DFT results

1. iridium nickel antimonide IrNiSb [P4/nmm, no. 129]: DFT (r2SCAN) electronic DOS in a window of about ±0.2 eV centered on the Fermi energy 0.148 states/eV per atom, polarization-averaged intraband plasma energy 3.193 eV, bare in-plane plasma frequency ωp,ab 3.369 eV, Drude ħω_p (c-axis component) 2.809 eV, (ρλ)_avg over directions 34.13 10⁻¹⁶ Ω m², in-plane ρλ product 31.09 10⁻¹⁶ Ω m²
2. ordered SnS₀.₂₅Se₀.₂₅Te₀.₅ [R3̄m, no. 166], pressure: 3 GPa: DFT (LDA) theoretical band gap 0.00 eV
3. ordered In₀.₇₅Ga₀.₂₅P₀.₅Sb₀.₅ [R3m, no. 160], +3.6% isotropic strain within the (0001) plane: SG4 electronic DOS in a window of about ±0.2 eV centered on the Fermi energy 0.047 states/eV per atom, E_strain 23.73 meV atom⁻¹, average in-plane stress (σxx + σyy)/2 (tensile > 0) 3.579 GPa
4. ordered Mg₀.₂Cd₀.₈Se₀.₄Te₀.₆ [R3m, no. 160], pressure: 6 GPa: vdW-DF2 average volume per atom 31.3 Å³ per atom
5. La2Ru4Si3GeN2 [Amm2]: BEEF-vdW ΔEf -0.78 eV per atom
6. rubidium thallium gallium selenide Rb₂TlGaSe₆ [Cm, no. 8], cell parameters taken from K₂TlGaSe₆: hybrid DFT (HSE06) theoretical Eg (direct) 0.738 eV
7. Sb₂Ti₄O₁₁ [C2/m, no. 12]: MACE-MPA-0 (machine-learned potential) (remark: without LO-TO splitting) highest optical phonon frequency at Γ 879 1/cm
8. SnPbSSe [R3m, no. 160], +1.6% isotropic strain within the (0001) plane: hybrid DFT (HSE06) theoretical Eg (direct) 0.304 eV, E_strain 2.966 meV atom⁻¹, average in-plane stress (σxx + σyy)/2 (tensile > 0) 1.221 GPa
9. mercury selenide HgSe [Pnma, no. 62], -2.25% isotropic strain within the (100) plane: PET-OMAD-S+D3(BJ) (machine-learned potential) (remark: doubtful: it relaxed to a cell whose proportions differ from the given one's by over 8%) average volume per atom 24.5 Å³ per atom [measured: unstrained HgSe (F-43m): volume 28.07 Å³/atom (diffraction)]
10. Hf3TaCN3 [Immm]: DFT-PBEsol average volume per atom 11.3 Å³ per atom
11. SnCGe₂ [P4̄m2, no. 115]: DFT (r2SCAN) mean Fermi velocity ⟨vF⟩ 6.229 10⁵ m/s
12. K-Cu-Bi compound K₂CuBi [Cmcm, no. 63]: DFT (r2SCAN) ΔEf -0.31 eV per atom